First-principles data

According to PBEsol+SOC, SrFeCoSi2 in I-4m2 has a density of states within about 0.2 eV of the Fermi energy of 0.613 states/eV per atom.
According to HSE06 hybrid DFT, the (100) surface of Zn5S2Te3 in I-4m2 (6.2 Å film) (remark: doubtful: the cells may differ in a second way, such as a distortion that only some of them made, so their differences needn't come from the stated change) has a computed E_g^dir of 2.275 eV.
At the r2SCAN meta-GGA level, the Hf5C4N (001) surface in I4/m, no. 87 (thickness t = 6.9 Å) shows an avg. NN distance r_NN of 2.257 angstrom, a z_max − z_min of the slab's atomic positions of 4.625 angstrom and a minimum interatomic distance of 2.205 angstrom.
At the r2SCAN meta-GGA level, Na substituting for La in T′-La2CuO4 in I4/mmm (1 in 10) shows a cell length a of 3.961 angstrom, a length of lattice vector c of 12.75 angstrom, an average distance from the dopant site to its 4 nearest neighbors of 2.363 angstrom and an atomic volume change ΔΩ/Ω_0 of -0.535 %.
At the HSE06 hybrid DFT level, the Hf3Zr2CN4 (110) surface in I4/mmm, no. 139 (thickness t = 6.8 Å) shows a computed VBM–CBM gap of 0.00 eV.
According to r2SCAN meta-GGA, a film with its surfaces parallel to the (110) planes of LaCN2F (≈13-Å-thick layer with the outermost F substituted by H, indices in the ordered crystal's lattice basis) has a computed VBM–CBM gap of 3.18 eV.
At the N12 level, the neutral V_{H} defect in SrHOI in C2/m, no. 12 (32-atom host supercell, chemical potentials taken from the elemental phases) (remark: doubtful: it includes the strain energy of another functional's geometry) shows a formation energy of 2.84 eV.
According to mBEEF, a (100)-oriented surface of lanthanum nickel arsenide LaNiAs2 in P4/nmm, no. 129 (thickness t = 7.9 Å) (remark: doubtful: it includes the strain energy of another functional's geometry) has a surface formation energy of 0.79 J/m2.
According to WC, the beryllium mercury telluride BeHg2Te3 in P3m1, no. 156 has a computed electronic gap between occupied and empty levels of 0.000 eV.
At the DFT (PBEsol) level, the Pb_{Cu} defect in copper tin telluride Cu2SnTe3 in Imm2, no. 44 (on 1 of 10 sublattice sites) (remark: doubtful: it relaxed to a cell whose proportions differ from the given one's by over 8%) shows a substitutional energy of 0.66 eV.
At the DFT (PBEsol) level, a (110)-oriented surface of potassium sodium iridium hydride K2NaIrH6 in Fm-3m, no. 225 (thickness t = 5.7 Å) shows a computed VBM–CBM gap of 2.19 eV.
At the DFT-LDA level, the neutral N_{i} defect in scandium zirconium sulfide Sc6ZrS8 in Fm-3m, no. 225 (30-atom host supercell, chemical potentials taken from the elemental phases) (remark: doubtful: it includes the strain energy of another functional's geometry) shows a formation energy of 0.69 eV.
According to HSE06 hybrid DFT, a (10-11)-oriented surface of WRh3 intermetallic in P63/mmc, no. 194 (thickness t = 15.9 Å) has a work function φ of 4.65 eV.
At the r²SCAN+rVV10 level, the Fe_{Ir} defect in RuIr3 intermetallic in Pm-3m, no. 221 (on 1 of 24 sublattice sites) shows a density of states within about 0.4 eV of the Fermi energy of 0.852 states/eV per atom, a spin polarization near the Fermi level of -0.89 % and a maximum atom-resolved spin moment of 3.157 μB.
According to MACE-MPA-0 (machine-learned potential), the Mo2GeSi3 (110) surface in P4mm, no. 99 (thickness t = 6.8 Å) has a surface formation energy of 1.88 J/m2.
At the r2SCAN meta-GGA level, a (10-10)-oriented surface of ZrCu2Ga intermetallic in P63/mmc, no. 194 (thickness t = 10.8 Å) shows a surface formation energy of 2.19 J/m2.
According to HISS+SOC, a film with its surfaces parallel to the (010) planes of rubidium silver niobium sulfide Rb2AgNbS4 (ca. 14 Å thick, outermost sulfur exchanged for tellurium) has an electron affinity (EA) of 3.29 eV.
At the r2SCAN meta-GGA level, ZrNiPt7 intermetallic in Fmm2, no. 42 shows a total magnetic moment per atom of 0.17 Bohr magnetons per atom.
At the DFT (PBEsol) level, the vanadium molybdenum germanide V2MoGe6 in C222, no. 21 shows a Debye temperature from elastic wave velocities of 514.4 K.
According to r²SCAN+SOC, the neutral V_{Ca} defect in CaPd7 intermetallic in Fm-3m, no. 225 (32-atom host supercell, Pd-rich regime) has a formation energy of 0.97 eV.
According to MACE-MPA-0+D3(BJ) (machine-learned potential), the Be_{Li} defect in LiB6C in Amm2, no. 38 (on 1 of 8 sublattice sites) has a substitutional energy of 1.77 eV.
At the r²SCAN+rVV10 level, rhombohedral BFO in R3c, no. 161 shows a maximum atom-resolved spin moment of 3.881 μB. Measurements on it find an ordered moment of 4.11 μB (rhombohedrally distorted perovskite, single crystal, for Fe).
According to r2SCAN meta-GGA, the neutral Ti_{Al} defect in hafnium titanium aluminum carbide HfTi5AlC3 in R3m, no. 160 (40 atoms per supercell) has an average nearest-neighbor outward relaxation at the defect site of 0.009 angstrom and a largest displacement of a host atom of 0.039 angstrom.
According to r2SCAN meta-GGA, the (110) surface of ScZrRuCo in F-43m (11.2 Å film) has a density of states within about 0.2 eV of the Fermi energy of 0.751 states/eV per atom.